DFT results

formula & symmetry & case & lab value & method & remark & result \\
\hline
Al3Sb2As & P3m1, trigonal & - & - & PBE0@PBE & - & calculated minimum direct energy gap 1.594 eV \\
B2 CdAg & - & - & - & TPSS & without LO-TO splitting & maximum zone-center phonon frequency (no LO-TO splitting) 140 1/cm \\
Bi3Sb & Cm, monoclinic & +2.25% [100] uniaxial strain & - & WC & doubtful & density of states N(E) averaged over approximately EF ± 0.2 eV 0.102 states/eV per atom \\
B1 aluminum nitride & - & under biaxial strain of -4.5% in the (110) plane, other dimensions fixed & AlN (F-43m): highest zone-centre phonon = 646 cm⁻¹ (film, infrared spectroscopic ellipsometry) & MEAM (force field) & without LO-TO splitting & maximum zone-center phonon frequency (no LO-TO splitting) 696 1/cm \\
GeSiO4 & Cmmm, orthorhombic & +2.4% strain along [100], no Poisson relaxation & - & DFT (PBEsol) & - & energy relative to the unstrained structure 8.038 meV per atom; uniaxial tensile stress (negative in compression) 12.01 GPa \\
MnFePt2 & Pmmm, orthorhombic & +1.6% strain along [010], no Poisson relaxation & - & DFT (PBE) & - & total magnetic moment per atom 0.00 μB per atom \\
PbMgS2 & R3m, rhombohedral & - & - & DFT-LDA & - & directionally averaged hole effective mass (harmonic mean) 0.671 m_0 \\
K3SI & R3, rhombohedral & - & - & PET-MAD-S 1.6 (machine-learned potential) & - & bulk modulus B0 13 GPa \\
SnSi3Ge4 & P-4m2, tetragonal & -1.6% [001] uniaxial strain & - & DFT (PBE) & - & lowest Γ-point phonon frequency excluding acoustic modes (imaginary reported as negative) 54.56 1/cm \\
rock-salt zirconium carbide & - & - & - & AM05 & - & density of states N(E) averaged over approximately EF ± 0.2 eV 0.157 states/eV per atom; mean Fermi velocity ⟨vF⟩ 5.604 10⁵ m/s \\
HgPBr & Cm, monoclinic & under biaxial strain of -0.75% in the (001) plane & - & DFT-LDA & - & calculated electronic band gap 0.00 eV \\
In5P4Sb & R3m, rhombohedral & - & - & DFT (PBEsol) & - & a-axis length 4.242 Å; lattice constant c 52.21 Å; mass per unit volume 5.018 g/cm^3; average nearest-neighbour interatomic distance 2.568 Å; minimum first-shell distance around Sb 2.725 Å; maximum first-shell bond length around antimony 2.813 Å \\